Computed values

* SiGe in R3m, +1% biaxial strain in the (0001) plane: Tersoff (force field) volume per atom 21.6 Å3/atom
* LiO in P42/mmc: r2SCAN+rVV10 (remark: doubtful: it includes the strain energy of another functional's geometry) formation energy -1.24 eV atom⁻¹ [expt.: Li2O2 (P63/mmc): formation enthalpy -634.3 kJ/mol (298.15 K)]
* GaSbSe2Te, sheet, biaxial in-plane strain ε = +1.5%: rSCAN calculated minimum direct band gap 1.004 eV
* Zr2N2O in I4/mmm, at 4.5 GPa: LDA calculated minimum direct band gap 1.923 eV
* S2WZr in Pmm2, #25, uniaxially strained by -3% along [010]: rev-vdW-DF2 (remark: doubtful) total energy per atom referenced to zero strain 11.49 meV per atom
* cubic O3SrTi, +1.6% equibiaxial strain in (001): PET-OMAD-S (machine-learned potential) volume per atom 12.0 Å3/atom [expt.: unstrained O3SrTi (Pm-3m): volume 11.85 Å³/atom (diffraction)]
* ordered Sn0.5Si0.5SSe in C2, #5, +3% equibiaxial strain in (001): PBEsol volume per atom 27.4 Å3/atom
* ordered Sr0.5Ca0.5TaO3 in I-42m, #121: MACE-MPA-0 (machine-learned potential) volume per atom 13.0 Å3/atom
* Al4N3P in P-43m, #215: optB86b-vdW bulk elastic modulus 153 GPa
* AgAsClNi in R3m, #160: LDA electronic DOS in a window of about ±0.2 eV centered on the Fermi energy 0.619 states/eV per atom, average electron speed at the Fermi level 3.262 10⁵ m/s
* MnN2Si in Pna21, #33, +0.5% equibiaxial strain in (010): PBEsol calculated band gap Eg 1.37 eV [expt.: unstrained MnN2Si (Pna21): band gap 3.5 eV (powder, diffuse reflectance)]
* 2H-NbTe2 in P63/mmc: rVV10 calculated band gap Eg 0.00 eV [expt.: NbTe2 (phase not stated): band gap 0 eV (metallic, no gap)]
* ordered Ba0.5Sr0.5Hf0.5Ti0.5O3 in P42/mmc, #131: PBE formation energy -3.23 eV atom⁻¹
* CrHfN2 in P-6m2, #187: PBE average electron speed at the Fermi level 1.529 10⁵ m/s
* GeSSe in P3m1, #156: PET-MAD-S 1.6+D3(BJ) (machine-learned potential) volume per atom 21.1 Å3/atom
* BaS in P63/mmc, #194, uniaxially strained by +1.6% along [1-100]: PET-OMat-S (machine-learned potential) frequency of the lowest Γ-point optical mode (negative values denote imaginary frequencies) 41.75 1/cm
* Al2H in R-3m, #166: PBE formation energy 0.27 eV atom⁻¹
* Ge3Si in P-6m2, -2% uniaxial strain along [0001]: LDA (remark: without LO-TO splitting) maximum zone-center phonon frequency (no LO-TO splitting) 479 1/cm
* AlIn5P6 in P-4m2, #115: PET-OMAD-S (machine-learned potential) formation energy -0.26 eV atom⁻¹
* MgGdNi4 in F-43m: PBEsol spin polarisation of the electronic states near the Fermi level 4.08 %, largest local spin magnetic moment μ_spin 6.807 μB
* C2CoLu2Ru in Pmmm, #47: MACE-MPA-0 (machine-learned potential) GH 66.19 GPa, VRH-averaged elastic modulus E 173.1 GPa
* Ta2NbWO8 in Imm2: PET-MAD-S 1.6 (machine-learned potential) bulk elastic modulus 249 GPa
* ordered MgS0.25Se0.5Te0.25 in Pm, #6: PBEsol εs 7.7
* MgHf2O5 in Cmcm, +2.25% uniaxial strain along [001]: HSE06@PBE calculated band gap Eg 6.56 eV
* Li3Ge in Fm-3m, on the lattice of Li3Pb: r2SCAN+D3(BJ) single-crystal elastic constant C44 29.76 GPa, Poisson's ratio from the Hill-averaged bulk and shear moduli 0.112
* NbWS4 in P-6m2, +1.12% shear strain between [1-100] and [11-20]: PBE+D3(BJ) electronic DOS in a window of about ±0.2 eV centered on the Fermi energy 0.422 states/eV per atom, total energy per atom referenced to zero strain 0.555 meV per atom, σ_shear 0.873 GPa
* CsCl-type CuPd: PBEsol cell length a 2.969 Å, ρ 10.79 g/cm^3, average distance from each atom to its closest neighbor 2.571 Å [expt.: a = 2.99 Å (CsCl type)]
* MgNiO6Ti2 in R3, #146: SevenNet-l3i5+D3(BJ) (machine-learned potential) single-crystal elastic constant C44 69.79 GPa, Poisson's ratio from the Hill-averaged bulk and shear moduli 0.314, longitudinal sound velocity vl (polycrystalline) 7.785 km s⁻¹, polycrystalline shear wave velocity 4.052 km s⁻¹, Debye temperature derived from elastic moduli 621.5 K
* Hf2LaNaO6 in P4/mmm, #123: WC volume per atom 13.6 Å3/atom
* AlInNSb in R3m, #160, uniaxially strained by -0.75% along [1-100]: PBE (remark: doubtful) total energy per atom referenced to zero strain 0.028 meV per atom
* CsCl-type BrRb in Pm-3m, #221: HSE06@PBE calculated minimum direct band gap 5.335 eV [expt.: BrRb (rocksalt, Fm-3m): band gap 7.4 eV]
* ordered Ge0.5Si0.5C in P3m1, #156, using the SnSiC2 cell parameters: rSCAN calculated band gap Eg 1.99 eV